DFT results

[PBE] Au1 H1 O2, 2D sheet, +1.5% uniaxial strain along the shortest lattice vector, other dimensions fixed: energy difference ΔE with respect to the unstrained lattice = 2.109 meV/atom, σ2D (uniaxial, tensile positive) = 1.294 N/m
[GFN1-xTB (tight binding)] carborundum (SiC) (P3m1, #156): volume per atom = 11.5 Å³/atom [measured: SiC (R3m): volume = 10.35 Å³/atom (diffraction)]
[PBE] Fe2 Y1 (P63/mmc, #194): computed band gap = 0.00 eV
[PBEsol] Ba2 O3 (I41md, #109): volume per atom = 18.4 Å³/atom
[PBE] Cd1 Mn2 S4 Zn1 (Pm, #6) (remark: not the ground state): volume per atom = 22.6 Å³/atom
[PBE] G-phase Nb6Co16Ge7: largest local magnetic moment (spin contribution) = 0.050 μ_B
[PBEsol] Al1 B1 N2 (R3m, #160), (0001) plane strained biaxially by -1%: volume per atom = 8.1 Å³/atom
[r²SCAN0] Al1 H4 Tl1 (I4/mcm, #140): computed min. direct gap = 1.538 eV